Simulation summary

lead monoxide in No. 64 by HSE06 => theoretical band gap 3.1 eV; vs measured: PbO (tetragonal alpha-PbO, P4/nmm): band gap 1.9 eV (optical measurement)
AsSeS in No. 152 by r2SCAN => volume 30 Å³/atom